{"compound": "A15 Nb3Si", "space_group": "Pm-3n", "method": "r2SCAN+D3(BJ)-ATM+SOC", "volume [Å³ per atom]": 16.4, "lab value": "Nb3Si (Pm-3m): volume 18.79 Å³/atom (diffraction)"}
{"compound": "Sn3Se4", "space_group": "Pbam", "method": "DFT-PBEsol", "volume [Å³ per atom]": 27.6}
{"compound": "Zn5MgO6", "space_group": "P-3m1", "system": "at p = 12 GPa", "method": "PET-OMat-S (machine-learned potential)", "volume [Å³ per atom]": 9.5}
{"compound": "α-platinum dioxide", "space_group": "P63mc", "method": "PET-OMat-S+D3(BJ) (machine-learned potential)", "volume [Å³ per atom]": 12.0}
{"compound": "FeRbTe2", "space_group": "C2/c", "method": "GAM", "volume [Å³ per atom]": 39.0}
{"compound": "Zn2Au2LuMg", "space_group": "P-3m1", "method": "revTPSS", "volume [Å³ per atom]": 17.1}
{"compound": "Al2GaAs3", "space_group": "I-4m2", "system": "at p = 2 GPa", "method": "PET-MAD-S 1.6+D3(BJ) (machine-learned potential)", "volume [Å³ per atom]": 21.9}
{"compound": "PtTiSnSe6", "space_group": "R3", "method": "rev-vdW-DF2", "volume [Å³ per atom]": 23.8}
{"compound": "InAgTe2O8", "space_group": "C2/m", "system": "(001) in-plane biaxial strain of -1.5%", "method": "DFT-PBEsol", "volume [Å³ per atom]": 15.9}
{"compound": "Zn3Hg4Se2Te5", "space_group": "R3m", "system": "(11-20) in-plane biaxial strain of +0.8%", "method": "DFT-r2SCAN", "volume [Å³ per atom]": 31.0}
{"compound": "Hf2MoFe", "space_group": "Fm-3m", "method": "DFT-HSE06", "volume [Å³ per atom]": 16.8}
{"compound": "wolframite-type gallium tantalate", "system": "-0.5% strain applied along the [100] axis", "method": "MACE-MPA-0 (machine-learned potential)", "volume [Å³ per atom]": 11.0}
{"compound": "fluorite-type CoSi2", "space_group": "Fm-3m", "system": "-3% uniaxial strain along [111]", "method": "rVV10", "volume [Å³ per atom]": 12.9, "lab value": "unstrained CoSi2 (Fm-3m): volume 12.87 Å³/atom (diffraction)"}
{"compound": "CuLaO3", "space_group": "R-3c", "system": "(10-10) in-plane biaxial strain of -1.5%", "method": "DFT (LDA)", "volume [Å³ per atom]": 11.0, "lab value": "unstrained CuLaO3 (R-3c): volume 11.54 Å³/atom (diffraction)"}
{"compound": "hexagonal close-packed titanium", "system": "+0.5% strain applied along the [11-20] axis", "method": "DFT-HSE06", "volume [Å³ per atom]": 17.2, "lab value": "unstrained Ti (P63/mmc): volume 17.66 Å³/atom (diffraction)"}
{"compound": "open-framework silicon (Si24)", "method": "SCAN+rVV10", "volume [Å³ per atom]": 21.4, "lab value": "Si (Fd-3m): volume 20.02 Å³/atom (298 K, diffraction)"}
{"compound": "IrTaGe", "space_group": "F-43m", "method": "DFT-PBEsol", "volume [Å³ per atom]": 17.6}
{"compound": "Li2NaP", "space_group": "Fm-3m", "method": "vdW-DF-cx", "volume [Å³ per atom]": 15.7}
{"compound": "Bi2InAu2Sb", "space_group": "P-4m2", "method": "DFT-PBEsol", "volume [Å³ per atom]": 26.4}
{"compound": "Ba4Se3SI4", "space_group": "C2", "method": "DFT-r2SCAN", "volume [Å³ per atom]": 39.2}
{"compound": "VIrAl2", "space_group": "P4/mmm", "method": "DFT-HSE06", "volume [Å³ per atom]": 13.8}
{"compound": "Co4LuY3", "space_group": "Cm", "system": "at p = 5 GPa", "method": "DFT-PBEsol", "volume [Å³ per atom]": 17.8}
{"compound": "GaHf2P", "space_group": "Cmcm", "method": "PET-OMat-S (machine-learned potential)", "volume [Å³ per atom]": 18.4}
{"compound": "WV2", "space_group": "I4/mmm", "method": "DFT-r2SCAN", "volume [Å³ per atom]": 14.1}
{"compound": "Mg5CaP4", "space_group": "P-3m1", "method": "vdW-DF3-opt2", "volume [Å³ per atom]": 20.4}
{"compound": "europium dicarbide (EuC2)", "space_group": "I4/mmm", "method": "DFT-PBEsol", "volume [Å³ per atom]": 15.5, "lab value": "EuC2 (C2/c): volume 18.70 Å³/atom (298 K, diffraction)"}
{"compound": "Y3Ag4InSe8", "space_group": "C2/m", "method": "DFT-PBEsol", "volume [Å³ per atom]": 29.1}
{"compound": "CaCuIn2", "space_group": "Cmcm", "system": "at 2 GPa", "method": "DFT-HSE06", "volume [Å³ per atom]": 21.8, "lab value": "CaCuIn2 (Cmcm) at ambient pressure: volume 22.09 Å³/atom (diffraction)"}
{"compound": "Mo4Ru3Al", "space_group": "P4/mmm", "method": "DFT-HSE06", "volume [Å³ per atom]": 14.5}
{"compound": "Zr2HfLu", "space_group": "Cmmm", "method": "PET-MAD-S 1.6 (machine-learned potential)", "volume [Å³ per atom]": 24.1}
{"compound": "B1 cesium fluoride", "method": "DFT (LDA)", "volume [Å³ per atom]": 24.3, "lab value": "volume 27.11 Å³/atom (diffraction)"}
{"compound": "Al3Ga2InSb6", "space_group": "Pmm2", "method": "DFT (LDA)", "volume [Å³ per atom]": 29.0}